Calculated properties

A (010)-oriented surface of orthorhombic HfSnO4 (No. 65) (slab thickness = 13.6 Å) was studied in GGA-PBEsol, where its ionization potential equals 7.36 eV. Within LDA, a sheet of PbSnS2 (Amm2) (2 layers) (remark: doubtful) is found to have an ionization potential of 3.80 eV. Measurements on the (110) surface of InSb (F-43m) find an ionisation energy of 4.77 eV (single crystal, (110) face, 300 K, p-type, 5e14 cm-3, photoelectric emission). A (110)-oriented surface of zinc-blende InSb (No. 216) (slab thickness = 9.4 Å) was studied in r²SCAN, where its ionization potential equals 4.79 eV. When GaSe (phase not stated) is measured, the ionisation energy is 5.4 eV. A freestanding sheet of 2H beta-GaSe (4-layer-thick film) was studied in MS2, where its ionization potential equals 5.44 eV. Within HSE06@PBE, the (100) surface of GaAlN2 (Pmn21) (4.8 Å film) is found to have an ionization potential of 6.33 eV. A freestanding sheet of monoclinic GeSiP2 (No. 8) (thickness 1 layer) was studied in PBE+D3(BJ), where its ionization potential equals 5.69 eV. In the lab, GeS (orthorhombic layered, Pnma) shows an ionisation energy of 5.74 eV (XPS). A freestanding sheet of orthorhombic GeS (No. 62) (thickness 1 layer) was studied in HSE03, where its ionization potential equals 5.28 eV. Within HSE06@PBE, a (001)-oriented surface of Si-I (H-terminated 9.5 Å slab) is found to have an ionization potential of 5.47 eV. A (110)-oriented surface of tetragonal K2HgO2 (No. 139) (slab thickness = 8.3 Å) was studied in HSE06@PBE, where its ionization potential equals 5.46 eV. Within SCAN, a freestanding sheet of BiSbSeTe2 is found to have an ionization potential of 5.33 eV. A (110)-oriented surface of tetragonal YScInN3 (No. 107) (slab thickness = 4.7 Å) was studied in GGA-PBEsol, where its ionization potential equals 3.61 eV. Within PW91, a (11-20)-oriented surface of wurtzite InN (No. 186) (slab thickness = 9.0 Å) is found to have an ionization potential of 5.42 eV. Within r²SCAN, a (010)-oriented surface of orthorhombic TlVO3 (No. 57) (slab thickness = 21.9 Å) is found to have an ionization potential of 7.23 eV. A (110)-oriented surface of cubic NaAgO (No. 216) (slab thickness = 4.0 Å) was studied in PBE+D3(BJ), where its ionization potential equals 4.79 eV. The (001) surface of CoSbS (P213) (5.8 Å film) was studied in GGA-PBE, where its ionization potential equals 4.44 eV. Experiment gives the (110) surface of AlSb (F-43m) an ionisation energy of 5.22 eV (single crystal, (110) face, 2e+17 carriers per cm³, 300 K, p-type, photoemission threshold). A (110)-oriented surface of cubic AlSb (No. 216) (slab thickness = 17.4 Å) was studied in LDA, where its ionization potential equals 5.03 eV. The (010) surface of ZrTiS4 (P21/m) (5.6 Å film) was studied in GGA-PBEsol, where its ionization potential equals 5.96 eV. A freestanding sheet of TlInI2 was studied in GGA-PBEsol (remark: doubtful), where its ionization potential equals 5.00 eV. A freestanding sheet of rhombohedral CdInAlS4 (No. 160) (thickness 1 layer) was studied in PBE+D3(BJ) (remark: doubtful), where its ionization potential equals 5.20 eV. Within GGA-PBEsol, a slab cut parallel to the (101) plane of HfO2 (approx. thickness 9 Å, Se instead of the outermost O) is found to have an ionization potential of 5.83 eV. Within PBE+D3, a (11-20)-oriented surface of rhombohedral In4AlPAs4 (No. 160) (slab thickness = 6.4 Å) is found to have an ionization potential of 5.03 eV. A freestanding sheet of monoclinic AgInI4 (No. 10) (2-layer-thick film) was studied in PBE+D3(BJ), where its ionization potential equals 5.54 eV. A freestanding sheet of trigonal InGaSe2 (No. 156) (2-layer-thick film) was studied in PBE+D3, where its ionization potential equals 5.68 eV. Within WC, the (11-20) surface of CdHgTe2 (R3m) (4.6 Å film) is found to have an ionization potential of 5.11 eV. A (11-20)-oriented surface of trigonal InGaP2 (No. 156) (slab thickness = 6.0 Å) was studied in HSE06@PBE, where its ionization potential equals 5.94 eV. In experiments on CsI (Pm-3m), the ionisation energy is 6.45 eV (photoelectric threshold). A (110)-oriented surface of cubic CsI (No. 225) (slab thickness = 13.5 Å) was studied in LDA, where its ionization potential equals 5.31 eV. Within GGA-PBEsol, a sheet of WSSe (R3m) (2 layers) (remark: doubtful) is found to have an ionization potential of 5.74 eV. Within HSE06@PBE, the (001) surface of Ge4Si (C2/m) (16.5 Å film, hydrogen-capped) is found to have an ionization potential of 4.90 eV. A (010)-oriented surface of monoclinic HfZrO4 (No. 7) (slab thickness = 15.1 Å) was studied in GGA-PBEsol, where its ionization potential equals 7.09 eV. Within GGA-PBEsol, a (11-20)-oriented surface of rhombohedral AgInTe2 (No. 160) (slab thickness = 7.0 Å) is found to have an ionization potential of 5.01 eV. Within PW91, the (010) surface of M'-YTaO4 (P2/c) (5.4 Å film) is found to have an ionization potential of 7.47 eV. Within GGA-PBEsol, a (110)-oriented surface of 3C-SiC (H-terminated 9.2 Å slab) is found to have an ionization potential of 5.09 eV.